orthorhombic ZnNiPt3 (Cmcm), spin-polarized, FM / optPBE-vdW (remark: doubtful: it includes the strain energy of another functional's geometry) / E_form: -0.25 eV per atom
cubic Sc4As3N (Pm-3m) / DFT-PBEsol / E_form: -1.23 eV per atom
hexagonal Ta2Ba3O3S4 (P6_3) / DFT (LDA) / E_form: -2.51 eV per atom
monoclinic HfLi2Na2S2O2 (C2/m) / MACE-MPA-0 (machine-learned potential) / E_form: -1.85 eV per atom
monoclinic FeS2I (C2/m) / DFT-PBEsol (remark: doubtful) / E_form: -0.28 eV per atom
monoclinic PtHfSSe3 (Cm) / LAK (remark: doubtful: it includes the strain energy of another functional's geometry) / E_form: -0.94 eV per atom
rhombohedral Sn2NiCoIn2 (R3m) / BEEF-vdW / E_form: -0.05 eV per atom
orthorhombic Sn2Pd5Ag5 (Pmm2), Pmm2 ordered phase, 17% dissimilar pairs / DFT (r2SCAN) / E_form: -0.19 eV per atom
monoclinic Bi6Y5La (C2/m) / DFT (r2SCAN) / E_form: -1.17 eV per atom
monoclinic CoSb3Se3S5 (Cm) / DFT (LDA) (remark: doubtful: it includes the strain energy of another functional's geometry) / E_form: -0.30 eV per atom
triclinic C4H9NO2Se (P-1) / r2SCAN+D3(BJ) / E_form: -0.41 eV per atom
tetragonal GaMnCo2 (P4/mmm), initialized in form 1 of P4/mmm / RPA@PBEsol (remark: doubtful: it includes the strain energy of another functional's geometry) / E_form: -0.17 eV per atom [lab value: GaMnCo2 (Fm-3m): formation enthalpy -120 kJ/mol, or -0.312 eV/atom (powder, 298 K, high-temperature direct synthesis calorimetry)]
YScCu2O2Se2 (P4mm) / MACE-MPA-0 (machine-learned potential) / E_form: -1.92 eV per atom
trigonal Pb2Sb2S3Po2 (P-3m1) / r2SCAN+rVV10 / E_form: -0.40 eV per atom
tetragonal GeC (P-4m2) / optB86b-vdW (remark: doubtful: it includes the strain energy of another functional's geometry) / E_form: 1.03 eV per atom
orthorhombic Ni5Fe2Mn (Cmmm) / MACE-MPA-0 (machine-learned potential) / E_form: -0.06 eV per atom
Ru2Ni4CoCu (C222) / DFT (r2SCAN) (remark: doubtful: it includes the strain energy of another functional's geometry) / E_form: 0.21 eV per atom
trigonal AlAgSe2 (P3m1) / DFT (r2SCAN) / E_form: -0.65 eV per atom
ScTaFeGe2 (C2/m) / r2SCAN+rVV10 / E_form: -0.40 eV per atom
Sn2Cd3S3Se2 (R3m) / DFT (r2SCAN) (remark: doubtful: it includes the strain energy of another functional's geometry) / E_form: -0.50 eV per atom
rhombohedral TaCrNi2O6 (R3) / hybrid DFT (HSE06) (remark: doubtful: it includes the strain energy of another functional's geometry) / E_form: -2.20 eV per atom
rhombohedral GaAg3Ca2 (R-3m) / DFT-PBEsol / E_form: -0.34 eV per atom
GeSi2C2Sn (I-4m2) / OFR2 (remark: doubtful: it includes the strain energy of another functional's geometry) / E_form: 0.40 eV per atom
tetragonal In2Sr4C (I4_1/amd) / BLYP (remark: doubtful: it includes the strain energy of another functional's geometry) / E_form: -0.25 eV per atom
monoclinic Sn2Hg2Sr (P2_1/m) / DFT-PBEsol / E_form: -0.39 eV per atom
triclinic Al2Tl4MgCa2 (P-1), P-1 ordered phase, 67% dissimilar pairs / PET-OMAD-S (machine-learned potential) / E_form: -0.17 eV per atom
TlAsH4 (C2) / PET-OMat-S (machine-learned potential) / E_form: 0.25 eV per atom
monoclinic Sn3Ni3In (Cm) / AM05 (remark: doubtful: it includes the strain energy of another functional's geometry) / E_form: -0.26 eV per atom
trigonal Ga2AlIn3N3Sb3 (P31m) / DFT (r2SCAN) / E_form: -0.02 eV per atom
tetragonal Ag3Ti2 (P4/nmm) / DFT (r2SCAN) / E_form: 0.01 eV per atom
Ge5SiC4 (Imm2) / DFT-PBEsol / E_form: 0.86 eV per atom
tetragonal NiTi4 (I4/m) / r2SCAN-L (remark: doubtful: it includes the strain energy of another functional's geometry) / E_form: -0.13 eV per atom